Within r2SCAN+rVV10, an isolated sheet of rhombohedral GeSb₂Se₄ (R3m) (thickness 1 layer) (remark: doubtful: it includes the strain energy of another functional's geometry) is found to have a formation energy per atom of -0.19 eV atom⁻¹.
A (112̄0) slab of trigonal ordered CaZnS₁.₅Se₀.₅ (P3m1) (film thickness 6.3 Å) was studied in DFT-LDA, where its ionization energy equals 5.39 eV.
A sheet of TiPtSTe3 (Pm) (1 layer) was studied in DFT-LDA, where its DOS within ~0.2 eV of E_F equals 0.282 states/eV per atom.
An isolated sheet of α-GeSe (Pnma) (2-layer stack) was studied in DFT-LDA, where its ionization energy equals 4.44 eV. Experimentally, GeSe (orthorhombic (GeS-type, Pnma)) has an ionisation energy of 5.47 eV (photoemission).
orthorhombic ordered Sn₀.₂₅Ge₀.₂₅Si₀.₅O₂ (Imm2) was studied in DFT (r2SCAN), where its cell volume per atom equals 9.2 Å3/atom.
Within DFT (PBEsol), orthorhombic ordered In₀.₂Ga₀.₆Al₀.₂As (Imm2) is found to have a lowest optical-branch frequency at the BZ center (negative for an imaginary mode) of 46.60 cm⁻¹.
Within DFT (r2SCAN), an isolated sheet of ZrTi₂Se₆ is found to have a highest zone-center phonon frequency of the computed cell of 292.9 cm⁻¹.
A (100) slab of tetragonal ordered Ba₀.₅Sr₀.₅Zr₀.₅Ti₀.₅O₃ (I4̄) (film thickness 8.6 Å) was studied in rigid-ion Morse (force field) (remark: doubtful), where its γ_surf equals 1.83 J/m^2.
Within revPBE+D3(BJ), an isolated sheet of 4H-SnS₂ (2-layer stack) (remark: doubtful) is found to have an ionization energy of 6.77 eV. Experiment gives SnS2 (P-3m1) an ionisation energy of 6.44 eV (single crystal, 300 K, slight surface contamination, possible band bending, XPS).
Within DFT (PBE), a (112̄0) slab of trigonal SnSeTe (P3m1) (film thickness 6.2 Å) (remark: doubtful: it includes the strain energy of another functional's geometry) is found to have a γ_surf of 0.33 J/m^2.
Within PBE+SOC, an isolated sheet of Sn₂PbGe₃Se₆ (remark: doubtful: it includes the strain energy of another functional's geometry) is found to have an enthalpy of mixing from the two-dimensional end members SnGeSe₂ and PbGeSe₂ of the same structure type of -0.268 meV/atom.
Within DFT (PBE), a neutral Sb vacancy defect (v_Sb) (site 2 of 2) in trigonal Al₃As₂Sb (P3m1) (supercell of 36 atoms) (remark: doubtful: the moment doesn't fit the electron count, so bands are partly filled on this k-mesh) is found to have a net spin magnetisation per cell of 0.875 μB and a maximum site-projected spin moment of 0.052 μB.